At the PET-MAD-S 1.6 (machine-learned potential) level, B20 NiSi (P213) shows a bulk modulus of 164 GPa. When it is measured, the bulk modulus is 161 GPa (powder, diamond anvil cell XRD at room temperature).
According to HSE06@PBE, Y2InGaO6 (P-6m2) (at 1.5 GPa) has a calculated smallest direct gap of 4.026 eV.
According to HSE06, O₃SrTi (P4mm) ((001) plane strained biaxially by -0.8%) has a calculated smallest direct gap of 3.934 eV. In experiments on unstrained O3SrTi (cubic perovskite, Pm-3m), the smallest direct gap is 3.75 eV (Γ-Γ).
According to r2SCAN, dhcp La (P6₃/mmc) (starting from the P63/mmc structure) (remark: doubtful) has a mean Fermi velocity of 2.572 10⁵ m/s.
According to EAM (force field), Co₈TaTi₃ (R3m) (remark: without LO-TO splitting) has a highest zone-center phonon of 418 cm-1.
According to PBE, a sheet of In2TeSe (+2.25% biaxial strain in its plane) has an energy relative to the unstrained cell of 7.318 meV/atom and a mean in-plane stress, positive in tension of 1.196 N/m.
According to PET-OMat-S (machine-learned potential), HfFe2 (Fd-3m) has a formation energy of -0.32 eV/atom.
At the CHGNet 0.3.0 (machine-learned potential) level, BiO₁₀TaV₂ (Pm) (remark: without LO-TO splitting) shows a highest zone-center phonon of 939 cm-1.